First-principles data

In experiments on unstrained ScRu (B2, Pm-3m), the density is 7.4 g/cm³. In experiments on unstrained ScRu (Pm-3m), a = 3.203 Å (diffraction). Calculations on B2 ScRu (Pm-3m) (+2% biaxial strain in the (111) plane) with PBEsol yield a lattice constant a of 3.191 Å, a density of 7.474 g/cm³, a mean distance to the nearest neighbour of 2.689 Å, a shortest distance from Sc to its first shell of neighbours of 2.689 Å, a longest distance from Sc to its first shell of neighbours of 2.787 Å and a strain normal to the (111) plane of -2.018 %.
Calculations on HfGeO4 (Cmmm) (-0.8% biaxial strain parallel to (010)) with PBEsol yield a lattice constant a of 6.447 Å, a lattice constant b of 6.638 Å, a lattice constant c of 3.019 Å, a density of 8.100 g/cm³, a mean distance to the nearest neighbour of 1.922 Å and a shortest distance from Ge to its first shell of neighbours of 1.871 Å.
Experiment gives GeBi2Te4 (hexagonal, R-3m) a density of 7.54 g/cm³ (experimental density). Calculations on GeBi2Te4 (R3m) with rVV10 yield a lattice constant a of 4.424 Å, a lattice constant c of 42.29 Å, a density of 6.957 g/cm³ and a mean distance to the nearest neighbour of 3.076 Å.
Measurements on LaGaO3 (R-3c) find a = 5.543, c = 13.437 Å (trigonal). Measurements on LaGaO3 (perovskite, Pnma) find a density of 7.208 g/cm³ (from unit-cell volume). With PBEsol, we obtain for rhombohedral perovskite LaGaO3 a lattice constant a of 5.526 Å, a lattice constant c of 13.27 Å, a density of 7.283 g/cm³, a mean distance to the nearest neighbour of 2.060 Å and a shortest distance from Ga to another atom of 1.975 Å.
Calculations on SbP4TaO10 (Pc) (-0.5% biaxial strain parallel to (010)) with PBE yield a lattice constant a of 7.835 Å, a lattice constant b of 10.12 Å, a lattice constant c of 6.734 Å, a density of 3.978 g/cm³, a mean distance to the nearest neighbour of 1.676 Å and a shortest distance from O to its first shell of neighbours of 1.584 Å.
With rev-vdW-DF2, we obtain for Fe3SSe2 (P4/nmm) (-0.8% biaxial strain in the (001) plane) a lattice constant a of 3.596 Å, a lattice constant c of 15.97 Å, a density of 5.750 g/cm³, a mean distance to the nearest neighbour of 2.227 Å, a shortest distance from Fe to its first shell of neighbours of 2.154 Å and a longest distance from Fe to its first shell of neighbours of 2.543 Å.
In the lab, unstrained LiAsF6 (R-3) shows a = 5.016, c = 13.028 Å (powder XRD). With r2SCAN, we obtain for LiAsF6 (R-3) (-0.8% biaxial strain in the (0001) plane) (remark: doubtful: two programs disagree under PBEsol) a lattice constant a of 4.849 Å.
With r2SCAN, we obtain for MgSnZn2O4 (C2/m) (at 8 GPa) a lattice constant a of 9.974 Å, a lattice constant b of 3.000 Å, a lattice constant c of 5.956 Å, a density of 6.377 g/cm³, a mean distance to the nearest neighbour of 2.089 Å and a shortest distance from Mg to its first shell of neighbours of 2.100 Å.
With r2SCAN, we obtain for IrCuAl6 (P-6m2) (at 2.5 GPa) a lattice constant a of 4.269 Å, a lattice constant c of 7.567 Å, a density of 5.807 g/cm³, a mean distance to the nearest neighbour of 2.472 Å, a shortest distance from Al to its first shell of neighbours of 2.465 Å and a longest distance from Al to its first shell of neighbours of 2.794 Å.
Calculations on Ge4Sb3Br3 (P21/m) with rev-vdW-DF2 yield a lattice constant a of 10.31 Å, a lattice constant b of 4.063 Å, a lattice constant c of 14.07 Å, a density of 5.107 g/cm³, a mean distance to the nearest neighbour of 2.674 Å and a β of the conventional cell of 98.70 °.
With PBEsol, we obtain for BaSrZrNbO6 (F-43m) a lattice constant a of 8.195 Å, a density of 6.097 g/cm³, a mean distance to the nearest neighbour of 2.196 Å, a shortest distance from Sr to its first shell of neighbours of 2.897 Å and a longest distance from Sr to its first shell of neighbours of 2.897 Å.
With PBEsol, we obtain for CdZn2P2 (P-42m) a lattice constant a of 5.752 Å, a lattice constant c of 5.877 Å, a density of 5.211 g/cm³ and a mean distance to the nearest neighbour of 2.477 Å.